With r²SCAN, we obtain for tetragonal UPt2GaSi (P4/nmm) a maximum local magnetic moment of 2.53 μ_B, a volume magnetization μ0M of 0.00 T, an absolute DOS spin polarization at EF of 0.0 % and an E(lowest non-FM order) − E(FM) of -46 meV per magnetic atom.
Calculations on hexagonal U2Mn3Si (P63/mmc) with r²SCAN yield an atomic volume of 15.7 Å3/atom.
Experimentally, EuI2 (P21/c) has a formation enthalpy of -574.6 kJ/mol (298 K, Knudsen effusion). With PBE, we obtain for EuI2 (P21/c) a heat of formation of -1.62 eV atom⁻¹.
Calculations on Zr2Cd4O (R-3m) with r²SCAN yield a net spin moment of 0.07 Bohr magnetons per atom.